Computed values

Calculations on Nb2Se in P4/nmm with r²SCAN+rVV10 (remark: metallic, and in good metals electrons carry most of the heat) yield a Debye sound velocity of 2.54 km/s, a maximum speed of sound in any direction of 6.01 km/s, a lowest elastic wave velocity along any direction of 1.78 km/s, a polycrystalline acoustic impedance of 33.5 MRayl and an amorphous limit of the lattice thermal conductivity at room temperature from the Cahill model of 0.68 W/m·K.
With r²SCAN+rVV10, we obtain for the Pb2BiAsTe2 (131) surface in C2/c, No. 15 an ionization energy of 4.51 eV.
Calculations on La3Re2O9 in P-1, No. 2 with r²SCAN yield a ρ_calc of 7.95 g cm⁻³, an energy relative to the most stable decomposition products of -3 meV atom⁻¹ and an E_coh of 6.64 eV/atom.
Calculations on the (100) surface of Er3Zr2Sn4 in P21/c with r²SCAN yield a vacuum work function of 4.56 eV.
With PET-MAD, we obtain for the (110) surface of Fe2Ni5Ga in Fmmm an E_ads(H2O, molecular) (MLIP energies and geometries) of -0.85 eV.
With r²SCAN, we obtain for Sc2TaCo5B2 in P4/mbm, No. 127 (remark: the magnetic order is undecided) a magnetic moment of 0.11 μB per atom.
Calculations on MgIrO4 in P2/c, No. 13 with a learned potential, on slabs that it relaxed and DFT didn't yield a Wulff-averaged surface energy from slabs optimized by a machine learning interatomic potential without DFT relaxation of 1.055 J/m2, a relative area of the predominant {hkl} family on the equilibrium crystal shape (ECS), from MLIP-optimized slabs without DFT reoptimization of 25 %, an equilibrium morphology flatness from MLFF-optimised slabs without DFT re-optimisation of 1.05, an elongation of the equilibrium crystal shape from slabs relaxed with a machine-learned potential rather than DFT of 1.39 and a Wulff particle sphericity Ψ (surface slabs relaxed by a machine-learning force field, not DFT) of 0.93.
With r²SCAN, we obtain for TiNb2C2 in C2/c, No. 15 a magnetic moment of 0.00 μB per atom.
Calculations on the (010) surface of FeNi4 in Cmmm with r²SCAN yield a surface energy per unit area of 2.51 J/m2.
Calculations on monoclinic terbium oxyhydroxide with r²SCAN yield a DOS effective mass of electrons m_de of 0.47 m0, a hole DOS mass of 2.27 m0, a closest approach in energy of the next band to the lowest conduction band in the vicinity of the CBM of 0.49 eV, a smallest principal value of the conduction-band effective mass tensor of 0.39 m0, a largest principal value of the conduction-band effective mass tensor of 0.57 m0 and an abs(E_c↑ − E_c↓) of 0.00 eV.
Calculations on Sc5Au4Tl in P4/mmm, No. 123 with r²SCAN yield a formation energy of -0.75 eV/atom.
Calculations on the ZrPtGe2 (103) surface in P4/nmm, No. 129 with r²SCAN yield a vacuum work function of 4.55 eV.
With r²SCAN, we obtain for Lu2Mn2Si2C in C2/m, No. 12 (elements: Lu and Mn) a ΔE for the lowest-energy Lu↔Mn site swap of 4.35 eV.
With DD-r²SCANH with spin-orbit coupling, we obtain for Zn2HfO4 in P4122, No. 91 a DD-r²SCANH direct–fundamental gap difference E_g,dir − E_g of 0.00 eV.
Calculations on La3CuSiS7 in P63 with r²SCAN+rVV10 yield a formation energy of -1.92 eV/atom.
Calculations on UZrC2 in R-3m (no spin) with r²SCAN yield a volume per atom of 14.1 Å³ per atom.
With r²SCAN, we obtain for the (130) surface of Ti4NiC2 in Cmcm a hydrogen adsorption energy calculated with the r²SCAN functional of -1.256 eV.
With r²SCAN, we obtain for Co2BeB2 in P4/mbm an elastic shear modulus of 141 GPa and an elastic modulus (E) of 359 GPa.
Calculations on the (310) surface of SrAl2Te4 in P4/nbm with r²SCAN+rVV10 yield a surface energy per unit area of 0.41 J/m2.
With r²SCAN+rVV10, we obtain for cadmium indium sulfide in I-4, No. 82 a compression modulus of 35 GPa. Experimentally, CdIn2S4 (Fd-3m) has a bulk modulus of 78 GPa (powder, high-pressure X-ray diffraction).
With r²SCAN+rVV10, we obtain for Ba2Ni3 in P-3m1 (remark: the magnetic order is undecided) a magnetic moment of 0.09 μB per atom.
Calculations on Ba2Ta5O9 in P4/mmm with RPA on RPBE's orbitals, for r²SCAN's lowest face yield a surface energy γ (RPA) of 1.29 J/m2.
With r²SCAN, we obtain for titanium(IV) carbonate in P21/c, No. 14 a ρ_calc of 2.67 g cm⁻³, an energy relative to the most stable decomposition products of 47 meV atom⁻¹ and an E_coh of 6.08 eV/atom.
With r²SCAN, we obtain for ZrTiAg in I4mm, No. 107 a formation energy of -0.05 eV/atom.
Calculations on AlTeI in Pnma, No. 62 with r²SCAN+rVV10 yield a magnetic moment of 0.00 μB per atom.
With r²SCAN+rVV10, we obtain for NbNiTe5 in Cmcm, No. 63 a magnetic moment of 0.00 μB per atom.
Calculations on Mg2SnGeN4 in Pmn21 with r²SCAN+rVV10 yield a compression modulus of 150 GPa.
Calculations on johannsenite (CaMnSi2O6) with r²SCAN+U yield a calculated band-gap energy of 3.69 eV.
Calculations on CuAu-I ordered In0.5Ga0.5As in P-4m2, No. 115 with HSE06 with spin-orbit coupling yield a calculated band-gap energy of 0.58 eV. As measured, In0.5Ga0.5As (alloy, F-43m) has a band gap of 0.81 eV.
With r²SCAN, we obtain for Sc11Ga20MoO48 in F222 a formation energy of -2.62 eV/atom.
With HSE06, we obtain for MgVO3 in Cmcm, No. 63 a static relative permittivity of 6.0.
Calculations on Ba24RuV7O40 in Imm2, No. 44 with r²SCAN (remark: the magnetic order is undecided) yield a magnetic moment of 0.07 μB per atom.